As$_5$P$_3$ (P1), ordering with P1 symmetry, 58% of pairs unlike by r2SCAN+D3(BJ) (remark: doubtful: the gap is so narrow that the bands may be crossed or inverted) -> calculated minimum direct band gap 0.103 eV
cubic AlN (F$\bar{4}$3m), shear strain of +1.5% between the [110] and [001] directions by LDA -> calculated minimum direct band gap 4.150 eV; vs lab value: AlN (F-43m): smallest direct gap 5.93 eV (film, spectroscopic ellipsometry)
Zn4As3P5 (P1) by revM06 -> calculated minimum direct band gap 3.767 eV
C$_5$N$_4$ (R3c), pressure: 1 GPa by rev-vdW-DF2 -> calculated minimum direct band gap 5.409 eV
beta-PbO (Pbcm), pressure: 2 GPa by v2-sregTM -> calculated minimum direct band gap 2.230 eV; vs lab value: PbO (P4/nmm) at ambient pressure: smallest direct gap 2.84 eV (300 K, optical absorption)
In3AlSbP2As (Ima2), -1% biaxial strain in the (001) plane by PBE0 -> calculated minimum direct band gap 1.389 eV
ZrIn$_2$I$_6$ (P$\bar{3}$1m), pressure: 3 GPa by HSE06 -> calculated minimum direct band gap 0.722 eV
Hg$_3$BeS$_4$ (P$\bar{4}$3m) by evGW0@r2SCAN -> calculated minimum direct band gap 1.369 eV